First-principles data

Calculations on MgHgZn₂Te₄ (space group Aem2) with r²SCAN yield a mean electron effective mass of 0.11 electron masses.
Calculations on C₆H₈N₂O₂ (space group P2₁/c) (at a pressure of 1.5 GPa) with HSE06+D3 yield a lattice constant a of 3.835 Å, a lattice constant b of 8.727 Å, a lattice constant c of 8.688 Å, a density of 1.632 g/cm³, a mean distance to the nearest neighbour of 1.160 Å and a shortest distance from C to its first shell of neighbours of 1.082 Å. When C6H8N2O2 (P21/c) is measured, a = 3.997, b = 8.918, c = 8.925 Å (single crystal, 173 K, single-crystal X-ray diffraction, on the paper's own axes).
Calculations on AgCo₄Ni₃ (space group P3m1) with LDA (remark: doubtful: it includes the strain energy of another functional's geometry) yield a formation energy of 0.16 eV per atom.
With PBEsol, we obtain for Ti₅WIr₄ (space group P4/mmm) a density of 13.38 g/cm³, a mean distance to the nearest neighbour of 2.662 Å, a lattice constant a of 3.134 Å, a lattice constant c of 15.06 Å and a mean distance from the Ir site to its 8 nearest neighbours of 2.680 Å.